First-principles data

Y3ScO6 (space group R-3, #148), +3% axial strain in the [0001] direction
functional: MACE-MPA-0 (machine-learned potential)
cell volume per atom: 15 Å³ per atom

RbZnAs (space group P63/mmc, #194)
functional: SevenNet-l3i5 (machine-learned potential)
cell volume per atom: 30 Å³ per atom

V4Re3 (space group I4/mmm)
functional: DFT (PBEsol)
cell volume per atom: 13 Å³ per atom

TlNbF8 (space group Amm2, #38)
functional: SevenNet-0 (machine-learned potential)
cell volume per atom: 15 Å³ per atom

ScNiAl2 (space group Cmcm, #63)
functional: r2SCAN meta-GGA
cell volume per atom: 16 Å³ per atom

C4H12Br4FeAs (space group F-43m, #216)
functional: SevenNet-l3i5+D3(BJ) (machine-learned potential)
cell volume per atom: 14 Å³ per atom

Co2AlSi (space group Fm-3m, #225), ferromagnetic
functional: r2SCAN meta-GGA
cell volume per atom: 11 Å³ per atom

A15 Mo3Pt (space group Pm-3n, #223)
functional: DFT-LDA
cell volume per atom: 15 Å³ per atom
observed: volume = 15.50 Å³/atom (diffraction)

CaMgCo4 (space group F-43m, #216), +1.5% axial strain in the [001] direction
functional: DFT (PBEsol)
cell volume per atom: 14 Å³ per atom

Hf2SnS4Te2 (space group P3m1, #156), -2.4% (0001) biaxial strain
functional: r2SCAN+D3(BJ)
cell volume per atom: 24 Å³ per atom

HfMoNb (space group P4/nmm, #129)
functional: SCAN+rVV10
cell volume per atom: 18 Å³ per atom

CsKPdSe2 (space group Imm2, #44)
functional: r2SCAN meta-GGA
cell volume per atom: 30 Å³ per atom

FePt2Zn (space group P4/mmm, #123)
functional: r2SCAN meta-GGA
cell volume per atom: 14 Å³ per atom

Zr3Co3Zn2Hg (space group Amm2, #38), -3% (001) biaxial strain
functional: SevenNet-l3i5 (machine-learned potential)
cell volume per atom: 16 Å³ per atom

Pt2Au3 (space group R-3m, #166)
functional: rMS-RPBEl
cell volume per atom: 16 Å³ per atom

CoAu5In2Bi2 (space group P3m1, #156)
functional: r2SCAN meta-GGA
cell volume per atom: 22 Å³ per atom